rhombohedral CrCl3 [R-3] / vdW-DF-C09 / magnetic moment 0.75 μB/atom; vs lab value: saturation moment per atom 0.75 μB (rhombohedral low-temperature phase, in a saturating field, 2 K, magnetization)
CaMn2Pb2 [I4/mmm], spins alternating (100) planes / LDA (VWN) / magnetic moment 0.00 μB/atom
β-MnO2, -1.5% biaxial strain in the (001) plane / DFT (r2SCAN) / magnetic moment 0.00 μB/atom
HfFe6Ge6-type LuMn6Sn6 / DFT (LDA) / magnetic moment 0.91 μB/atom
MnFeNi6 [P4/mmm], -3% biaxial strain in the (001) plane / DFT (LDA) / magnetic moment 1.16 μB/atom
NaTiNBr [R3m], +3% biaxial strain in the (0001) plane, other dimensions held / AM05 / magnetic moment 0.25 μB/atom
CuAl2O4 spinel / DFT-PBE / magnetic moment 0.14 μB/atom
Cu2TiSnO6 [R3] / DFT-PBEsol / magnetic moment 0.20 μB/atom
Ti3VO8 [C2/m] / DFT-PBE / magnetic moment 0.08 μB/atom
HfVSe4 [Pc], +1.5% biaxial strain in the (001) plane / DFT-PBEsol / magnetic moment 0.17 μB/atom
Pd2Ni5 [C2/m], spins ferromagnetic / DFT-PBEsol / magnetic moment 0.57 μB/atom
Fe3Co8Pd [P2/m], +2% biaxial strain in the (010) plane, other dimensions held / DFT-PBEsol / magnetic moment 1.76 μB/atom
Cr3Fe3Sn2 [P-6m2], +2% uniaxial strain along [0001] / revTPSS / magnetic moment 0.92 μB/atom
La2FeAlO6 [P4/mmm], at 20 GPa / PBE+U (remark: doubtful) / magnetic moment 0.47 μB/atom
Fe2Ga [Cmmm], at 3 GPa / DFT-PBEsol / magnetic moment 0.00 μB/atom
Cr2NiP [I-4] / DFT-PBE / magnetic moment 0.00 μB/atom
CoGeCrO4 [Pnma] / DFT (r2SCAN) / magnetic moment 0.00 μB/atom
YNi3 [Pm-3m] / AM05 / magnetic moment 0.13 μB/atom; vs lab value: YNi3 (R-3m): saturation moment per atom 0.04 μB
V6PbO15 [Cm] / DFT (r2SCAN) / magnetic moment 0.09 μB/atom
FePtPd2 [Fm-3m], at 2 GPa / DFT-PBEsol / magnetic moment 0.96 μB/atom
FeCoB2 [Pmc2_1] / vdW-DF-C09 / magnetic moment 0.25 μB/atom
FePt2Li [P4/mmm] / WC (remark: not the ground state) / magnetic moment 0.95 μB/atom
CoAl [R-3m], -0.5% biaxial strain in the (0001) plane / DFT (LDA) / magnetic moment 0.61 μB/atom
CoCuIn [P3m1] / DFT-PBE / magnetic moment 0.40 μB/atom